Simulation summary

Calculations on a V_C (q = 0) center (site 3 of 4) in monoclinic TaNb2C3 (P2/m) (24-atom cell, from the pure elements) with r2SCAN yield a defect formation energy of 0.68 eV. With PBE, we obtain for a (11-20) slab of 2H delafossite AuAlO2 (4.4 Å film) a surface energy of 1.23 J/m². Calculations on the (110) surface of GeSiO4 (C2221) (15.2 Å film) with vdW-DF2 yield an ionization potential of 8.48 eV. Calculations on a (001) slab of t-LaNbO4 (5.8 Å film) with optB88-vdW yield an ionization potential of 6.74 eV. Calculations on monoclinic K3RbPd6Te8 (C2) with WC (remark: doubtful: it includes the strain energy of another functional's geometry) yield an energy of mixing from Rb2Pd3Te4 and K2Pd3Te4 in the Fddd structure of 0.626 meV/atom. When Co2C (Pnnm) is measured, the volume is 9.38 Å³/atom (diffraction). With MACE-MPA-0 (machine-learned potential), we obtain for orthorhombic Co2C (Pnnm) a volume of 9.1 Å³ per atom. With PBE, we obtain for a (111) slab of L12 YIn3 (10.7 Å film) a mean distance to the nearest neighbour of 3.222 Å, a distance between the film's outermost nuclei of 8.442 Å and a shortest distance between two atoms of 3.189 Å. Calculations on the (11-20) surface of Sn2CGe (R3m) (5.8 Å film) with LDA yield a calculated smallest direct gap of 0.400 eV. With PBEsol, we obtain for In3GaTe4 (P-1) a density of states within about 0.2 eV of the Fermi level of 0.431 states/eV per atom. Calculations on trigonal GaAlAsSb (P3m1) with HSE06@PBE yield a calculated band gap of 0.87 eV. Calculations on a neutral Ti vacancy in a sheet of TiSSe (36-atom cell) with PBEsol yield a calculated gap between filled and empty levels of 0.000 eV. With MS2, we obtain for a (001) slab of monoclinic TiGe2O6 (C2) (17.6 Å film) an electron affinity of 4.04 eV. Calculations on a two-dimensional structure of monoclinic Mg2ZnCl6 (C2/m) (1 layer) with WC yield a calculated band gap of 4.99 eV. Calculations on a V_Si (q = 0) center (4-fold site) in tetragonal ZrCuSi2 (P4/nmm) (under -1% of biaxial strain in the (001) plane (on the ordered crystal's own axes), 32-atom cell) with PBE yield a density of states within about 0.4 eV of the Fermi level of 0.413 states/eV per atom. Calculations on a (001) slab of tetragonal Mg2ZnO3 (I4/mmm) (12.7 Å film) with LDA yield an electron affinity of 2.60 eV. Calculations on a (001) slab of orthorhombic Au4Ag (Immm) (14.7 Å film) with PBE+D3(BJ) yield a density of states within about 0.2 eV of the Fermi level of 0.283 states/eV per atom. In the lab, Al2Cu (I4/mcm) shows a volume of 14.96 Å³/atom (diffraction). With PET-MAD-S 1.6 (machine-learned potential), we obtain for orthorhombic Al2Cu (Immm) a volume of 14.2 Å³ per atom. With PBE, we obtain for the (010) surface of AgTlTe (Pnma) (4.9 Å film) a mean distance to the nearest neighbour of 2.899 Å, a distance between the film's outermost nuclei of 3.614 Å and a shortest distance between two atoms of 2.734 Å. Calculations on Zn substituting for In (next to 1 As and 3 P) in In3P2As (P3m1) (1 in 12) with PBE yield a substitution energy of 0.55 eV. Measurements on RuS2 (Pa-3) find a volume of 14.72 Å³/atom (diffraction). With PBEsol, we obtain for pyrite-type RuS2 (Pa-3) a volume of 14.5 Å³ per atom. With PET-MAD-S 1.6 (machine-learned potential), we obtain for a neutral Ti-on-Zr antisite in Zr2Ti3N5 (C2/m) (30-atom cell, from the pure elements) a defect formation energy of -0.04 eV. Experiment gives TiSi2 (Fddd) a work function of 3.95 eV. Calculations on the (100) surface of C54 TiSi2 (Fddd) (6.0 Å film) with optB88-vdW yield a work function of 4.21 eV. In the lab, GaPO4 (trigonal (quartz form), P3121) shows a density of 3.54 g/cm³ (X-ray density). Calculations on GaPO4 (I-4) with PBEsol yield a density of 3.035 g/cm³, a mean distance to the nearest neighbour of 1.590 Å and a mean distance from Ga to its 4 nearest neighbours of 1.827 Å. With PW91, we obtain for a (11-20) slab of hexagonal ordered Ta0.5Nb0.5C (P-6m2) (6.2 Å film) a density of states within about 0.2 eV of the Fermi level of 0.606 states/eV per atom.